- AgAuV2O4 in Ama2: DFT (r2SCAN) net moment 0.00 μB/atom
- NiFe in R-3m: WC net moment 1.60 μB/atom; vs expt.: Fe0.5Ni0.5 (alloy, Fm-3m): saturation moment per atom 1.65 μB (magnetisation)
- CoRhAl2 in P4/mmm: DFT-PBEsol net moment 0.03 μB/atom
- Cs2Ni2Cl3I3 in Cm, spins ferromagnetic: DFT-PBE net moment 0.40 μB/atom
- CdV2Se4 in Fd-3m, at the lattice parameters of CdCr2Se4: DFT-PBEsol net moment 0.57 μB/atom
- FeBF5 in P4/n: DFT (r2SCAN) net moment 0.00 μB/atom
- Fe2Co3Pt in Cmmm: revPBE net moment 1.83 μB/atom
- Fe3CoB4 in Pm, -3.6% axial strain in the [010] direction: PW91 net moment 0.45 μB/atom
- Ni in Fd-3m: DFT-PBEsol net moment 0.39 μB/atom; vs expt.: Ni (Fm-3m): saturation moment per atom 0.604 μB (extrapolated to 0 K)
- titanium monosulphide in F-43m: DFT-PBE (remark: doubtful) net moment 0.36 μB/atom
- CdCuCo4O8 in F-43m: DFT-PBE net moment 0.07 μB/atom
- MnFe2Pd9 in P4/mmm: DFT-PBE net moment 1.12 μB/atom
- CsFeS2 in Immm: PBE0 net moment 0.00 μB/atom
- La2MnHfO6 in P4/mmm, P = 6 GPa: LAK net moment 0.40 μB/atom
- K3CuFeO4 in Cmcm: DFT (r2SCAN) net moment 0.45 μB/atom
- 1T-vanadium(IV) telluride: r2SCAN+rVV10 net moment 0.43 μB/atom
- KTiH3 in Pm-3m: LDA (VWN) (remark: not the ground state) net moment 0.00 μB/atom
- Co3Ir in Pmm2, +3% isotropic strain within the (001) plane: DFT-PBEsol net moment 1.40 μB/atom
- Sr2RuSnO6 in C2/m, +1% axial strain in the [001] direction: DFT-PBE net moment 0.20 μB/atom
- Mn2Co3Ni3 in Pmm2, under +6.75% shear between [100] and [001]: DFT-PBE net moment 1.11 μB/atom
- Cs2OsBr6 in Fm-3m: DFT (r2SCAN) net moment 0.22 μB/atom
- Na4RuIrO6 in C2: PBE0@PBE net moment 0.25 μB/atom
- copper iron tin sulphide in Fmm2: PBE0 net moment 0.00 μB/atom
- NiAg in R-3m: DFT-PBE net moment 0.11 μB/atom